Calculated properties

PBE0 gives Rb2AgFeCl6 [Fm-3m] a volume per atom of 27 Å³/atom. r2SCAN+rVV10 gives Mn(OH)Cl [No. 186] a volume per atom of 13 Å³/atom. r2SCAN gives NaFe2S3 [No. 11] a volume per atom of 22 Å³/atom. r2SCAN+rVV10 gives zinc blende magnesium monosulfide a volume per atom of 23 Å³/atom. In the lab, MgS (Fm-3m) shows a volume of 17.61 Å³/atom (diffraction).